Calculated properties

orthorhombic LiGeTaO₅ (Pnma) / SevenNet-l3i5 (machine-learned potential) / cell volume per atom: 12.6 Å³/atom [observed: LiGeTaO5 (C2/c): volume 12.59 Å³/atom (diffraction)]
Ge2Si (P3m1) / HSE06 / theoretical maximum bandgap in the neighbourhood of the Fermi energy: 1.068 eV / theoretical energy separation between the highest filled and lowest empty states: 1.068 eV
rutile WO₂, (001) face, 6.8 Å film / PBE (remark: doubtful) / density of electronic states g(E) within roughly 0.2 eV on either side of the Fermi level: 0.152 states/eV per atom
hexagonal Ti₅Ge₃ (P6₃/mcm), Zr replacing Ti (ZrTi) (15-fold site), 1 in 20 / PBEsol / unit-cell parameter a: 7.515 Å / lattice parameter c: 5.162 Å / average of the 15 shortest interatomic distances from the doping site: 3.053 Å / volume change per atom: 1.066 %
monoclinic TaNb₂Se₆ (C2/m) / PBE+D3(BJ) / density of electronic states g(E) within roughly 0.2 eV on either side of the Fermi level: 0.441 states/eV per atom
rhombohedral CoPtSi₄ (R-3m), (11-20) face, 7.7 Å film / PBEsol / surface formation energy: 1.60 J m⁻²
ordered WSe₀.₂₅S₁.₇₅, neutral S-site vacancy (VS) (site 3 of 3) in a sheet, 36-atom cell / LDA (remark: doubtful) / EA: 4.61 eV
tetragonal Ga₅P₂As₂Sb (I-4m2) / PBEsol (remark: without LO-TO splitting) / highest phonon wavenumber at q = 0 (without LO–TO splitting): 345 cm⁻¹
willemite-II Si₃N₄ (I-43d), neutral N-site vacancy (VN), 28-atom cell / LDA / total magnetization of the cell: 0.999 Bohr magnetons / maximum site-projected spin moment: 0.199 Bohr magnetons
AlInGa₄Se₆, ultrathin sheet / LAK / theoretical band gap: 2.57 eV
trigonal In₂AlP₂As (P3m1), (11-20) face, 4.1 Å film / LDA (remark: doubtful: it includes the strain energy of another functional's geometry) / surface formation energy: 0.64 J m⁻²
monoclinic CuP₂ (P2₁/c), (001) face, 10.5 Å film / PBE / nearest-neighbor distance averaged over all atoms: 2.231 Å / slab thickness between the outermost nuclei: 9.394 Å / shortest nearest-neighbor distance: 2.166 Å